First-principles data

| formula | space group | case | method | remark | result | measured |
|---|---|---|---|---|---|---|
| Ti3Mn2Fe | P4/mmm | -3% biaxial strain in the (001) plane | DFT-PBEsol | - | calculated energy gap 0.00 eV | - |
| Ru | Fm-3m, No. 225 | - | DFT-r2SCAN | - | B0 334 GPa | Ru (hcp, P63/mmc): bulk modulus = 320.8 GPa |
| Sc2Ru3Al | Cmmm | - | DFT-r2SCAN | - | density ρ 7.619 g/cm3; average nearest-neighbor distance ⟨dNN⟩ 2.662 Å; a 4.351 Å; b lattice parameter 13.21 Å; unit-cell parameter c 3.186 Å; mean distance d_avg of the 8 nearest atoms from the Al site 2.674 Å | - |
| Al2GaSb3 | C222_1, No. 20 | - | DFT-PBEsol | without LO-TO splitting | maximum zone-center phonon frequency (no LO-TO splitting) 328 cm^-1 | - |
| Ba2AuN | R3m | - | DFT (LDA) | - | formation enthalpy -0.79 eV atom⁻¹ | - |
| LiTaOsGe | F-43m | - | SCAN | - | formation enthalpy -0.48 eV atom⁻¹ | - |
| LaZn2 | P6/mmm, No. 191 | - | DFT-PBEsol | - | volume 21.5 Å^3/atom | LaZn2 (Imma): volume = 23.00 Å³/atom (diffraction) |
| GaSSe | Pmna, No. 53 | - | DFT-HSE06 | - | calculated minimum direct band gap 2.916 eV | - |
| luzonite-type In0.75Ga0.25As | P-43m, No. 215 | - | DFT-PBEsol | - | lowest optical phonon frequency at Γ (imaginary shown as negative) 48.73 cm^-1; lattice thermal conductivity (κxx + κyy + κzz)/3 at room temperature 15.20 W/m·K; lattice thermal conductivity (κxx + κyy + κzz)/3 at room temperature with one isotope per element 15.23 W/m·K | In0.75Ga0.25As (alloy, F-43m): thermal conductivity = 0.08 W/(cm K) (polycrystal, 300 K) |
| Al2Pd3 | I4/mmm, No. 139 | - | DFT-HSE06 | - | formation enthalpy -1.02 eV atom⁻¹ | - |
| CdF6Pb | R-3, No. 148 | (0001) biaxial strain, ε = +3% | DFT (LDA) | - | lowest optical phonon frequency at Γ (imaginary shown as negative) 67.29 cm^-1 | - |
| Sr2Ir2InSi | P4mm | - | vdW-DF2 | - | DOS within ~0.2 eV of EF 0.563 states/eV per atom | - |
| Fe2HfPd9 | P-3m1, No. 164 | - | HISS | not the ground state | DOS within ~0.4 eV of EF 0.263 states/eV per atom; spin polarization near the Fermi level -7.35 %; maximum spin magnetic moment on a single atom 3.994 μ_B; ΔH_mix relative to FePd3 (Pm-3m) and HfPd3 (Pm-3m) -2.198 meV atom⁻¹ | - |
| ordered SrS0.25Se0.75 | Pmmm, No. 47 | - | DFT-r2SCAN | - | calculated minimum direct band gap 2.697 eV | - |
| Ag2BaCaSn2 | Imm2, No. 44 | - | MACE-MPA-0 (machine-learned potential) | - | lowest optical phonon frequency at Γ (imaginary shown as negative) 45.85 cm^-1 | - |
| CdTiSeO6 | P312 | - | DFT-r2SCAN | - | CBM effective mass 0.46 m0 | - |